Q: What does r²SCAN give for orthorhombic Ga4Nb3Ti (Pmm2)?
A: The mean atomic volume is 16 A^3/atom.

Task: estimate the PBEsol result for orthorhombic O8Si3Sn (Cmmm).
Answer: mean atomic volume 9 A^3/atom

Task: estimate the PET-MAD-S 1.6 (machine-learned potential) result for monoclinic As6LaY5 (C2/m).
Answer: mean atomic volume 25 A^3/atom

Q: What does PET-OMat-S (machine-learned potential) give for keatite (silicon(IV) oxide) (uniaxial strain ε = -1.5% along [110])?
A: The mean atomic volume is 15 A^3/atom.
Experimentally, unstrained SiO2 (P43212) has a volume of 13.22 Å³/atom (293 K, diffraction).

Q: What does MACE-MPA-0 (machine-learned potential) give for tetragonal Pd8Tl (I4/mmm)?
A: The mean atomic volume is 16 A^3/atom.

Q: What does MACE-MPA-0 (machine-learned potential) give for SrV10O15 (Cmce) (+3% uniaxial strain along [010])?
A: The mean atomic volume is 12 A^3/atom.
Experimentally, unstrained SrV10O15 (Cmce) has a volume of 10.29 Å³/atom (diffraction).

Q: What does PBEsol give for orthorhombic CoY3 (Cmcm)?
A: The mean atomic volume is 25 A^3/atom.

Task: estimate the r²SCAN result for La2LuScGa4 (P4/mmm).
Answer: mean atomic volume 23 A^3/atom

Task: estimate the PBEsol result for rhombohedral La3O6Y (R-3).
Answer: mean atomic volume 17 A^3/atom

Task: estimate the PBEsol result for rhombohedral CaGdPTe (R3m).
Answer: mean atomic volume 27 A^3/atom

Q: What does MACE-MPA-0 (machine-learned potential) give for monoclinic AlInS2 (Cm)?
A: The mean atomic volume is 27 A^3/atom.

Q: What does BEEF-vdW give for orthorhombic Au3BiO6 (Cmmm)?
A: The mean atomic volume is 15 A^3/atom.

Q: What does PBEsol give for cubic AlCr4Mo (F-43m) (uniaxial strain ε = +1.5% along [110])?
A: The mean atomic volume is 13 A^3/atom.

Q: What does PBEsol give for tetragonal Ag2MgSiTe4 (I-42m) (uniaxial strain ε = -0.5% along [110])?
A: The mean atomic volume is 30 A^3/atom.

Task: estimate the BEEF-vdW result for tetragonal AuCuMn2N (P4/mmm).
Answer: mean atomic volume 13 A^3/atom

Q: What does PBEsol give for orthorhombic BiO6Sr2Ta (Amm2)?
A: The mean atomic volume is 23 A^3/atom.

Q: What does r²SCAN+D3(BJ) give for cyclododecasulfur (elemental sulfur) (4.5 GPa)?
A: The mean atomic volume is 21 A^3/atom.
In experiments on S (Pnnm) at ambient pressure, the volume is 26.05 Å³/atom (diffraction).

Task: estimate the SevenNet-0 (machine-learned potential) result for Cd6Se5Te (C2/m) (at 2 GPa).
Answer: mean atomic volume 24 A^3/atom

Task: estimate the AM05 result for hexagonal dipalladium silicide (Pd2Si) (P6_3/mmc).
Answer: mean atomic volume 14 A^3/atom
In the lab, Pd2Si (P-62m) shows a volume of 13.94 Å³/atom (diffraction).

Task: estimate the rVV10 result for monoclinic C16H6Cl2N4 (P2_1/c).
Answer: mean atomic volume 11 A^3/atom
Experiment gives C16H6Cl2N4 (P21/c) a volume of 11.69 Å³/atom (296 K, diffraction).

Q: What does r²SCAN give for rhombohedral Ge2Si3Sn2 (R3m) (+1.6% biaxial strain parallel to (0001))?
A: The mean atomic volume is 25 A^3/atom.

Q: What does PET-OMAD-S (machine-learned potential) give for hexagonal BiPbRb (P6_3mc) (+2% biaxial strain parallel to (11-20))?
A: The mean atomic volume is 42 A^3/atom.

Q: What does SOGGA11 give for tetragonal AgBaGa6 (P4/mmm)?
A: The mean atomic volume is 22 A^3/atom.

Q: What does PET-OMat-S+D3(BJ) (machine-learned potential) give for monoclinic C12H6Se6 (C2/c) (6 GPa)?
A: The mean atomic volume is 12 A^3/atom.
When C12H6Se6 (C2/c) at ambient pressure is measured, the volume is 16.01 Å³/atom (295 K, diffraction).

Q: What does r²SCAN give for cubic LiRhTlV (F-43m)?
A: The mean atomic volume is 15 A^3/atom.

Q: What does r²SCAN give for trigonal Br6CdSn (P-3)?
A: The mean atomic volume is 32 A^3/atom.

Task: estimate the MS1 result for cubic AlCr6P (Pm-3).
Answer: mean atomic volume 11 A^3/atom

Task: estimate the r²SCAN result for tetragonal Ba2Se4Tc (I4/mmm) (-1.2% biaxial strain parallel to (100)).
Answer: mean atomic volume 28 A^3/atom

Q: What does PBEsol give for orthorhombic CuFe8Pt (Cmmm)?
A: The mean atomic volume is 12 A^3/atom.

Task: estimate the PET-OMat-S (machine-learned potential) result for rhombohedral AlInN5Y3 (R3m).
Answer: mean atomic volume 13 A^3/atom

Task: estimate the PBEsol result for hexagonal GaInLa6 (P-6m2) (3 GPa).
Answer: mean atomic volume 28 A^3/atom

Q: What does HSE06 give for tetragonal AuNaO4Sr2 (P4/mmm)?
A: The mean atomic volume is 15 A^3/atom.